Simulation summary

Compound, Space group, Method, Volume [Å³ per atom], experiment
monoclinic Ag8La3Zn3, C2/m, r2SCAN, 21.2, -
tetragonal Ag4GaMg, P4/mmm, r2SCAN, 17.4, -
Ni6IrZn3, P21/m, r2SCAN, 11.5, -
orthorhombic C4Sc3Zn, Immm, r2SCAN, 11.7, -
hexagonal CsLiMoO4 (caesium lithium molybdate), P63, r2SCAN, 19.3, -
YbV4O8, P21/c, r2SCAN+U, 10.8, "volume = 10.64 Å³/atom (150 K, diffraction)"
tetragonal Cu4Ga4Pd, I4/mmm, r2SCAN, 13.5, -
ScSnTe3, P21/m, r2SCAN+rVV10, 31.5, -
SrUI6, C2/c, r2SCAN+rVV10, 46.0, -
triclinic F5RbSb, P1, r2SCAN, 18.1, -
monoclinic CCrV3, C2/m, r2SCAN, 11.6, -
triclinic In2MgO6V, P1, r2SCAN+U, 11.2, -
monoclinic BaMg3O14P4, P21/c, r2SCAN, 11.9, -
Nb5AlSn2, I4/mcm, r2SCAN, 18.5, -
tetragonal Pd14VZn, P4/mmm, r2SCAN, 14.7, -
Cu3Si, Pm-3n, r2SCAN, 11.8, -
Ti2GaGe, P21/m, r2SCAN, 16.1, -
NiIn2GeO6, R3, r2SCAN+U, 11.0, -
hexagonal GdPPt, P-6m2, r2SCAN, 19.4, -
orthorhombic Ga2LaPdSi, Imm2, r2SCAN, 19.0, -
rhombohedral CsF7In2Zn2, R32, r2SCAN, 20.4, -
orthorhombic BaCuZn2, Cmcm, r2SCAN, 22.7, -
monoclinic AgCd2GaSe4, Pm, r2SCAN+rVV10, 26.8, -
CsGdHgTe3, Cmcm, r2SCAN+rVV10, 37.0, -
tetragonal InSbO4 (indium antimonate), I41md, r2SCAN, 12.3, -
rhombohedral CuSe3Te4Y8, R-3m, r2SCAN+rVV10, 26.4, -
MnTi4Te8, C2/m, r2SCAN+rVV10, 26.1, -
triclinic CrFr2NiS4, P-1, r2SCAN+rVV10, 29.6, -
tetragonal Al4NbPd5, P4/mmm, r2SCAN, 14.6, -
tetragonal AlFe8, I4/mmm, r2SCAN, 11.9, -
VPdPt2, I4/mmm, r2SCAN, 14.6, -
triclinic Br15La10Ru2, P-1, r2SCAN+rVV10, 34.5, -